DFT results

- CoFe3Ni2Pt2 (space group Pmmm, #47): EAM (force field) average volume per atom 11.7 A^3/atom
- CrVO4-type InO4V, (001) in-plane biaxial strain of +1%: GGA-PBEsol average volume per atom 13.7 A^3/atom; vs expt.: unstrained InO4V (Cmcm): volume = 13.53 Å³/atom (diffraction)